First-principles data

W2Mo4RuIr (Pmmm) | r2SCAN meta-GGA | volume: 15 Å³/atom
BeAt<sub>2</sub> (C2/c, monoclinic) | rVV10 | volume: 37 Å³/atom
Cd3Mg3S2Se4 (P3m1) | DFT (PBEsol) | computed band gap: 1.3 eV
B3 magnesium monosulfide | r2SCAN+D4 | mean electronic relative permittivity: 3.765 | long-wavelength refractive index (mean over directions): 1.940 | birefringence (extraordinary less ordinary index): 0.000; vs measured: MgS (B1, Fm-3m): refractive index 2.271 (at 589 nm); MgS (rock salt, Fm-3m): electronic permittivity 5.1
Si3GeSn2 (I-4m2) | GFN1-xTB (tight binding) | volume: 26 Å³/atom
tetragonal barium dioxide (I4/mmm, tetragonal), [001] axis strained uniaxially by +0.75% | r2SCAN meta-GGA | volume: 17 Å³/atom; vs measured: unstrained BaO2 (I4/mmm): volume 16.52 Å³/atom (diffraction)
InPd<sub>2</sub>Au (I4/mmm, tetragonal) | DFT (PBEsol) | resistivity times mean free path, ρλ (in the basal plane): 15.38 10⁻¹⁶ Ω m² | resistivity times mean free path, ρλ (along c): 7.937 10⁻¹⁶ Ω m² | Poisson's ratio (Hill average): 0.372 | longitudinal speed of sound in a polycrystal: 4.137 km/s | transverse speed of sound in a polycrystal: 1.868 km/s | elastic Debye temperature: 247.5 K
Al<sub>6</sub>SbAs<sub>5</sub> (Cm, monoclinic) | AM05 (remark: doubtful: it includes the strain energy of another functional's geometry) | energy of formation: -0.1 eV/atom
PdTa<sub>3</sub> (Pm-3n, cubic) | PET-OMAD-S (machine-learned potential) | longitudinal speed of sound in a polycrystal: 4.556 km/s | transverse speed of sound in a polycrystal: 2.451 km/s | elastic Debye temperature: 317.3 K
Rb2AgCuTe2 (P-6m2) | DFT (PBEsol) | volume: 32 Å³/atom
Zn<sub>3</sub>AuNi<sub>2</sub> (P4/mmm, tetragonal) | optB86b-vdW+SOC | density of states within about 0.2 eV of the Fermi level: 0.414 states/eV per atom
TiHf<sub>3</sub>O<sub>8</sub> (P-43m, cubic) | DFT (PBEsol) | bulk modulus: 241 GPa
W<sub>3</sub>Ta<sub>2</sub>Mo (P2/m, monoclinic) | r2SCAN meta-GGA | phonon-limited resistivity at 300 K: 5 μΩ cm
Al<sub>5</sub>P<sub>4</sub>Sb (R3m, rhombohedral) | HSE06 hybrid DFT | computed smallest direct gap: 1.474 eV
KGe<sub>2</sub>H<sub>3</sub>O<sub>5</sub> (P1, triclinic) | AM05 | volume: 15 Å³/atom
Ba2LaVO6 (Fm-3m) | r2SCAN meta-GGA | density: 6.119 g/cm³ | mean distance to the nearest neighbour: 2.158 Å | lattice constant a: 8.474 Å | mean distance from the La site to its 6 nearest neighbours: 2.348 Å